Within HSE06, SrS3 (strontium trisulfide) in Aea2 ((001)-plane biaxial strain: +1.2%) is found to have a computed smallest direct gap of 2.194 eV, a hole mass (harmonic mean over directions) of 0.748 m_e, an energy relative to the unstrained cell of 1.009 meV/atom and a mean in-plane stress, positive in tension of 0.614 GPa.

Within HSE12s, MnFe2CoNi in Fmm2 (+1% uniaxial strain along [010]) is found to have a density of states within about 0.2 eV of the Fermi level of 0.272 states/eV per atom, a spin polarisation near the Fermi level of -22.05 % and a largest spin moment on one atom of 3.745 μB.

U3ReO12 in Im-3m was studied in HSE06, where its largest spin moment on one atom equals 0.294 μB.

Mo3VS8 in P63/mmc was studied in rVV10, where its energy of formation equals -0.97 eV per atom.

Within HSE06, CuMoO4 in Cmcm is found to have a longest distance from O to its first shell of neighbours of 1.995 Å.

Experiment gives N2 (Pa-3) an optical gap of 8.5 eV (film, 6 K, VUV absorption). N (nitrogen) in R-3c (+2.4% shear, axes [1-100] and [11-20]) was studied in evGW0@r2SCAN, where its computed band gap equals 14.18 eV.

Within r2SCAN+rVV10, Ta2MoTe6 in P-6m2 is found to have a density of states within about 0.2 eV of the Fermi level of 0.567 states/eV per atom.

Within rev-vdW-DF2, NbW3S2Se6 in P-6m2 is found to have a lattice constant a of 3.301 Å, a lattice constant c of 25.75 Å, a density of 8.082 g/cm³ and a mean distance to the nearest neighbour of 2.519 Å.

Y2TiCu6 in P6/mmm was studied in HISS, where its computed band gap equals 0.00 eV.

Within HSE06, Lu3O in P63/mcm is found to have a volume of 22.1 Å³ per atom.

ScGa2BN4 in R3m (keeping the ScAl2BN4 lattice) was studied in HSE06, where its mean distance to the nearest neighbour equals 1.793 Å and its mean distance from the Ga site to its 4 nearest neighbours equals 1.893 Å.

MoCo7 in P-6m2 was studied in PBEsol, where its energy of formation equals 0.02 eV per atom.

Zn5SeTe4 in I-4 was studied in PBEsol, where its computed smallest direct gap equals 1.184 eV.

NaAgI6 in P-1 ((001)-plane biaxial strain: +0.75%) was studied in MS-PBEl (remark: doubtful), where its hole mass (harmonic mean over directions) equals 1.056 m_e.

HfNb5CrN7 in I4mm was studied in PBEsol, where its net moment equals 0.14 μB per atom.

C16H6Cl2N4 in P21/c (at 6 GPa) was studied in DSH, where its computed smallest direct gap equals 2.775 eV.